- barium nitride hydride (space group P-3m1, no. 164): r2SCAN+rVV10 volumetric mass density 5.35 g/cm3, crystal binding energy relative to isolated atoms 3.63 eV atom⁻¹
- Br1 H2 K2 N1 (space group Cmm2, no. 35): the Bethe-Salpeter equation (on r2SCAN's bands) BSE binding energy of the lowest singlet exciton 0.965 eV, energy offset ΔE of the lowest optically bright exciton from the lowest singlet state 0.000 meV, total oscillator strength per unit volume of the lowest-energy bright exciton 0.70 per nm³, f_osc (first bright exciton, optimal polarization) 2.1 per nm³, E(S_1) − E(T_1) 292.7 meV
- C1 Cl2 Nb2 Pb1 (space group P-3m1, no. 164): r2SCAN+rVV10, from the optical spectrum intraband plasma frequency 5.21 eV
- MgTe2O5 (space group Pbcn): r²SCAN volumetric mass density 5.11 g/cm3, energy above the convex hull of competing phases 10 meV/atom, crystal binding energy relative to isolated atoms 4.16 eV atom⁻¹
- antifluorite potassium telluride: HSE theoretical direct band gap 2.98 eV
- Be1 Li2 P2 Rh1 (space group P-4m2, no. 115): r²SCAN cell volume per atom 14 Å^3/atom
- I1 La1 O4 (space group Pc, no. 7): r2SCAN, of the electrons alone, at long wavelengths index of refraction (n) 2.108, optical anisotropy Δn 0.080
- Y2AlSi2 (space group Immm), wavelength: 300, thickness: 10: GGA-PBE CIELAB chroma C*_ab 2, solar absorptance of a flat surface 47 %, light transmittance τ_v for a 10-nm-thick layer 22 %, spectral bandwidth of optical hyperbolicity 0.00 eV
- Ga3 Li2 O8 Sb1 (space group R-3m, no. 166): r²SCAN LTC in the direction of easiest heat flow at 300 K from the phonon Boltzmann equation at the r2SCAN level 15.28 W/m·K, phonon MFP at 50% of cumulative κ_L at 300 K from the Boltzmann transport equation with r2SCAN 63.7 nm, directionally averaged lattice thermal conductivity κ_l at 300 K for a monoisotopic composition (Peierls–Boltzmann equation, r2SCAN) 14.01 W/m·K, four-phonon contribution to the total scattering rate of heat-carrying phonons at 300 K (BTE, r2SCAN) 3 %
- I5 Ir1 Y4 (space group C2/m, no. 12): r2SCAN+rVV10 (remark: the magnetic order is undecided) magnetic moment per atom 0.1 μB/atom
- ScTi2N3 (space group I4/mmm): GGA-PBEsol resistivity ρ at 300 K 22 μΩ-cm
- ScI3 (space group R-3): r2SCAN+rVV10 conduction-band effective mass 2.88 m_e
- Sb3 Se1 Ti2 Zr3 (space group P63/mcm, no. 193): r²SCAN largest atomic magnetic moment 0.55 μB, spontaneous magnetization 0.00 T, absolute spin polarisation at the Fermi level 0.0 %, E(lowest non-FM order) − E(FM) -6.9 meV per magnetic atom
- NaI (space group F-43m): r2SCAN+rVV10 cell volume per atom 43 Å^3/atom [observed: NaI (Fm-3m): volume 33.90 Å³/atom (diffraction)]
- B2 Nd1 Rh3 (space group P6/mmm, no. 191): r2SCAN+rVV10 signed spin polarisation of the current (majority +, minority −) 0.0 %, root-mean-square Fermi speed ⟨v_F²⟩^(1/2) 5.28 10⁵ m/s, lowest intraband plasma frequency over all polarization directions 3.20 eV, resistivity–mean free path product 11.7 10⁻¹⁶ Ω m², best-axis resistivity scaling figure of merit ρ_0 × λ 5.7 10⁻¹⁶ Ω m², resistivity × electron MFP, worst axis 24.5 10⁻¹⁶ Ω m²
- Mo1 N4 Sr2 Zn1 (space group I-4, no. 82): GGA-PBE volumetric mass density 5.07 g/cm3, energy above the convex hull of competing phases 68 meV/atom, crystal binding energy relative to isolated atoms 4.59 eV atom⁻¹